Computed values

PET-OMat-S (machine-learned potential) run on MnS (space group P6_3/mmc, no. 194) finished: atomic volume = 15.1 A^3/atom; vs experimental value: MnS (F-43m): volume = 21.95 Å³/atom (diffraction)
r2SCAN meta-GGA run on CoNi (space group P4/mmm, no. 123), +1.5% biaxial strain parallel to (001) finished: DOS near EF (about ±0.2 eV) = 0.947 states/eV per atom, DOS spin polarization near EF = -73.02 %, maximum spin magnetic moment on a single atom = 1.909 μ_B; vs experimental value: unstrained CoNi (alloy, Fm-3m): ordered moment = 1.8 μB (for Co, neutron diffuse scattering)
DFT (PBEsol) run on GaNbCGe (space group P3m1, no. 156) finished: ρ = 6.451 g/cm3, average nearest-neighbor distance ⟨dNN⟩ = 2.156 Å, unit-cell edge length a = 3.184 Å, length of lattice vector c = 14.49 Å, mean radius of the first coordination shell around the niobium site = 2.533 Å
PET-OMAD-S (machine-learned potential) run on ScGaO3 (space group R3c) (remark: without LO-TO splitting) finished: ω_max(Γ) = 636 cm^-1
DFT-LDA run on Zr3Si3N8 (space group R3) finished: electron band mass = 1.06 m₀
LAK run on SnBiSbTe4, 2D slab, in-plane uniaxial ε = +3%, ⊥ shortest lattice translation finished: electron band mass = 0.18 m₀
r2SCAN meta-GGA run on MoSi2C3 (space group P3m1, no. 156) finished: ρ = 4.653 g/cm3, average nearest-neighbor distance ⟨dNN⟩ = 1.912 Å, unit-cell edge length a = 3.098 Å, length of lattice vector c = 16.16 Å, mean distance between the molybdenum site and the 4 closest atoms = 2.046 Å
SevenNet-l3i5 (machine-learned potential) run on MnCd4S5 (space group P3m1, no. 156) finished: elastic modulus C44 = 12.44 GPa, isotropic Poisson ratio (VRH) = 0.381, isotropic aggregate VP = 4.123 km s⁻¹, polycrystalline transverse sound velocity = 1.807 km s⁻¹, elastic-constant Debye temperature TD = 206.6 K
DFT (PBEsol) run on NaBiTi2O6 (space group Fm-3m, no. 225) finished: calculated energy band gap = 1.53 eV; vs experimental value: Bi0.5Na0.5TiO3 (rhombohedral perovskite, R3c): band gap = 3.3 eV
PBE+rVV10L run on InNaO (space group P4/mmm, no. 123), -2.4% biaxial strain parallel to (001) finished: DOS near EF (about ±0.2 eV) = 0.217 states/eV per atom, Fermi-surface average of vF = 5.714 10⁵ m/s, strain-induced change in total energy = 6.694 meV atom⁻¹, ⟨σ∥⟩ (tension positive) = -2.587 GPa
DFT (PBEsol) run on InGaAl4N6 (space group Cm), -0.75% uniaxial strain along [010] finished: atomic volume = 11.3 A^3/atom
r2SCAN meta-GGA run on MgZn2O3 (space group P3m1, no. 156), at 16 GPa (remark: doubtful) finished: hole effective mass mh* harmonically averaged over directions = 0.780 m₀